| formula | symmetry | case | method | remark | result | lab value |
|---|---|---|---|---|---|---|
| monoclinic strontium lanthanum phosphide (SrLa2P) | Cm, #8 | neutral Sr vacancy defect, calculated in a cell of 36 atoms | DFT (PBEsol) | - | density of states within about 0.4 eV of the Fermi level 1.286 states/eV per atom | - |
| rhombohedral Co-Pt-Cu compound Co3PtCu3 | R3m, #160 | (11-20) face, film 5.1 angstroms in thickness | vdW-DF2 | doubtful | spin polarisation near the Fermi level -63.86 % | - |
| monoclinic cadmium mercury sulfide (CdHg2S3) | Cc, #9 | - | SOGGA11 | - | volume 28.5 Å³ per atom | - |
| monoclinic Mg2GeSi2O8 | C2/m, #12 | - | MACE-MPA-0 (machine-learned potential) | - | lowest optical phonon at the zone centre (negative if imaginary) 103.7 cm⁻¹ | - |
| β-MoMgO4 | - | - | hybrid DFT (HSE06) | - | computed widest gap near the Fermi level 5.393 eV; computed gap between filled and empty levels 5.393 eV | band gap 4.97 eV (single crystal, optical absorption edge) |
| tetragonal K3OBr | P4/mbm, #127 | (100) face, film 14.5 angstroms in thickness | hybrid DFT (HSE06) | - | computed band gap 1.52 eV | - |
| rhombohedral lithium osmium chloride (Li2OsCl6) | R-3, #148 | nanosheet, 2-layer stack | DFT (LDA) | - | net magnetic moment 0.22 μB per atom | - |
| monoclinic Nb-Ni-Al compound NbNi2Al5 | C2/m, #12 | Co at the Ni position, 1 out of 8 | vdW-DF2 | - | density of states within about 0.4 eV of the Fermi level 0.316 states/eV per atom | - |
| HoVO4 | I41/a | (001) surface, 5.5 Å film | DFT (r2SCAN) | - | electron affinity 4.75 eV | - |
| tetragonal Ru-Zn compound RuZn4 | I4/m, #87 | (110) face, film 13.2 angstroms in thickness | hybrid DFT (HSE06) | - | computed band gap 0.00 eV | - |
| rhombohedral CaS2O6 | R3, #146 | nanosheet, 1L nanosheet | r2SCAN+D3(BJ) | - | formation energy -1.87 eV per atom | - |
| Cd6S5Se | P2/m | Br substituting for S (site 3 of 3), 1 in 10 | hybrid DFT (HSE06) | - | computed widest gap near the Fermi level 0.761 eV; computed gap between filled and empty levels 0.000 eV | - |
| trigonal V2Ta2CN3 | P3m1, #156 | - | DFT (PBEsol) | - | formation energy -0.64 eV per atom | - |
| tetragonal Fe-Cu-Al compound FeCuAl | P4/nmm, #129 | - | hybrid DFT (HSE06) | - | net magnetic moment 0.86 μB per atom | - |
| monoclinic CrPO5 | Cc, #9 | - | hybrid DFT (HSE06) | - | computed widest gap near the Fermi level 3.394 eV; computed gap between filled and empty levels 3.394 eV; largest spin moment on one atom 0.905 μB | - |
| monoclinic Nb4Ta2As3P3 | Cm, #8 | O at the P position (next to 5 Nb and 1 Ta), 1 out of 9 | DFT (PBEsol) | - | density of states within about 0.4 eV of the Fermi level 0.271 states/eV per atom | - |